magnesium silicide (Fm-3m), +1.2% [001] uniaxial strain by r2SCAN (remark: without LO-TO splitting) => top zone-centre optical mode 280 cm⁻¹; vs experimental value: unstrained Mg2Si (Fm-3m): highest zone-centre phonon = 266.9 cm⁻¹ (300 K, infrared-active TO mode)
GaAlPAs (R3m) by GFN1-xTB (tight binding) (remark: without LO-TO splitting) => top zone-centre optical mode 386 cm⁻¹
Hf3Si3N8 (R-3m) by HSE06 (remark: without LO-TO splitting) => top zone-centre optical mode 928 cm⁻¹
Mg2Co3In (Cmmm), fixed Mg2Rh3In cell by HSE06 (remark: doubtful: the run may have ended in a false, metastable or unconverged electronic or spin state; without LO-TO splitting) => top zone-centre optical mode 386 cm⁻¹
trinickel silicide (Pm-3m), shear strain of +4.5% between the [110] and [001] directions by PBEsol (remark: without LO-TO splitting) => top zone-centre optical mode 349 cm⁻¹
MoPt8 (I4/mmm) by EAM (force field) (remark: without LO-TO splitting) => top zone-centre optical mode 170 cm⁻¹
LiCu3TiTe4 (P-43m), +4.5% (111) biaxial strain, out-of-plane dimension fixed by HSE06 (remark: without LO-TO splitting) => top zone-centre optical mode 288 cm⁻¹
Ga2AlN2As (P3m1) by MACE-MPA-0 (machine-learned potential) (remark: without LO-TO splitting) => top zone-centre optical mode 560 cm⁻¹
copper(I) nitride (Pm-3m), ε_biax = +0.8% in the (110) plane by r2SCAN (remark: without LO-TO splitting) => top zone-centre optical mode 674 cm⁻¹; vs experimental value: Cu3N (cubic anti-ReO3, Pm-3m): highest zone-centre phonon = 629.1 cm⁻¹ (film, FTIR reflectivity and transmissivity)
layered hexagonal MgMoN2, at a pressure of 3 GPa by PBEsol (remark: without LO-TO splitting) => top zone-centre optical mode 791 cm⁻¹
Rb2ZnCl4 (I4/mmm) by r2SCAN (remark: without LO-TO splitting) => top zone-centre optical mode 220 cm⁻¹
TiSi3C4 (Amm2) by GFN1-xTB (tight binding) (remark: without LO-TO splitting) => top zone-centre optical mode 734 cm⁻¹
VIr (Pm-3m) by HSE06 (remark: without LO-TO splitting) => top zone-centre optical mode 198 cm⁻¹
YLa (P-6m2) by PET-OMat-S (machine-learned potential) (remark: without LO-TO splitting) => top zone-centre optical mode 77 cm⁻¹
CdHg2Se2Te (Imm2) by r2SCAN (remark: without LO-TO splitting) => top zone-centre optical mode 177 cm⁻¹
epsilon-InSe (P-6m2), +1.5% uniaxial strain along [11-20] by r²SCAN+D3(BJ) (remark: without LO-TO splitting) => top zone-centre optical mode 227 cm⁻¹; vs experimental value: unstrained InSe (P-6m2): highest zone-centre phonon = 226 cm⁻¹ (Raman scattering)
AlSeF (C2/m) by SevenNet-l3i5+D3(BJ) (machine-learned potential) (remark: without LO-TO splitting) => top zone-centre optical mode 609 cm⁻¹
monocalcium aluminate (P2_1/m), uniaxial ε_[100] = +2.4%, ε⊥ = 0 by r2SCAN (remark: without LO-TO splitting) => top zone-centre optical mode 746 cm⁻¹
Si3C (P-3m1), +3% uniaxial strain along [11-20] by MEAM (force field) (remark: without LO-TO splitting) => top zone-centre optical mode 805 cm⁻¹
aluminum nitride, uniaxial ε_[0001] = +1%, ε⊥ = 0 by MEAM (force field) (remark: without LO-TO splitting) => top zone-centre optical mode 789 cm⁻¹; vs experimental value: AlN (F-43m): highest zone-centre phonon = 646 cm⁻¹ (film, infrared spectroscopic ellipsometry)
TiTa5 (C2/m) by r2SCAN (remark: without LO-TO splitting) => top zone-centre optical mode 188 cm⁻¹
BaPdAu2 (R-3m) by LDA (remark: without LO-TO splitting) => top zone-centre optical mode 174 cm⁻¹
PbHgZn2S4 (R3m), fixed CdHgZn2S4 cell by MACE-MPA-0 (machine-learned potential) (remark: without LO-TO splitting) => top zone-centre optical mode 350 cm⁻¹
BaAs (P-6m2) by LDA (remark: without LO-TO splitting) => top zone-centre optical mode 192 cm⁻¹